First-principles data

crystal & symmetry & system & method & remark & total magnetic moment per atom [Bohr magnetons per atom] & experiment \\
\hline
Cr2OSBr2 & Pmmn & at 1 GPa & DFT (LDA) & - & 1.00 & - \\
Cr1 O8 Rb3 & I$\bar{4}$2m & - & DFT-PBEsol & - & 0.08 & - \\
CrPO4 & Cmcm & at 15 GPa & r²SCAN0 & - & 0.50 & - \\
Co1 Fe1 Mn2 Ni2 & P3m1 & +4.5% shear strain between [11-20] and [1-100] & DFT (LDA) & - & 1.91 & - \\
O4 Ta1 V1 & Pmc2$_1$ & - & r²SCAN-L & - & 0.33 & - \\
Cr1 P1 Te3 & C2/m & +2% biaxial strain in the (001) plane, other dimensions held & rev-vdW-DF2 & - & 0.54 & - \\
Cu1 Gd2 O4 & I4/mmm & -2.4% uniaxial strain along [100] & DFT-PBEsol & - & 2.00 & - \\
Mn1 O6 S1 Sr1 & P312 & - & TM & - & 0.33 & - \\
Cd1 F6 Mo1 & R$\bar{3}$ & +1.6% biaxial strain in the (0001) plane, other dimensions held & r²SCAN+rVV10 & - & 0.25 & - \\
C2 Mn3 Zn1 & P6$_3$/mmc & spins ferromagnetic & rMS-RPBEl & - & 1.03 & - \\
CrSiTe3 & R-3 & - & DFT (LDA) & - & 0.60 & saturation moment per atom 0.6 μB (layered van der Waals honeycomb, single crystal, 2 K, isothermal magnetization) \\
CoNiZnO4 & Imma & at 10 GPa & DFT-r2SCAN & - & 0.14 & - \\
LaCrO4 & I41/a & spins ferromagnetic & vdW-DF-cx & - & 0.17 & - \\
Fe1 I3 & C2/m & - & DFT-r2SCAN & - & 1.25 & - \\
NiCuPt & Imma & at 4.5 GPa & DFT-HSE06 & - & 0.24 & - \\
Fe7 Mn3 Ni2 Pd2 & P4mm & - & DFT-r2SCAN & - & 2.23 & - \\
PuOs2Ge2 & I4/mmm & - & MGGAC & - & 1.07 & - \\
Bi1 Fe1 Nb1 O6 Sr1 & R3 & -1.5% biaxial strain in the (0001) plane & PBEsol+U & - & 0.40 & - \\
Al1 Fe2 Sc2 & Immm & - & DFT-r2SCAN & - & 0.58 & - \\
NbCo2Pb & Fm-3m & - & DFT-r2SCAN & - & 0.75 & - \\
Co1 Rh2 Se4 & C2/m & +3.6% shear strain between [001] and [010] & BEEF-vdW & - & 0.12 & - \\
Ba1 Ce1 Fe2 O6 & P4/mmm & - & DFT-r2SCAN & doubtful & 0.91 & - \\
B1 Co2 & Fddd & spins alternating (100) planes & vdW-DF2 & - & 0.00 & B1 Co2 (I4/mcm): saturation moment per atom 0.507 μB (printed per 3d atom) \\
Fe2 Mn1 Si1 & Fm$\bar{3}$m & +3% biaxial strain in the (001) plane & LDA+SOC & - & 0.75 & unstrained Fe2 Mn1 Si1 (L2_1, Fm-3m): saturation moment per atom 0.583 μB \\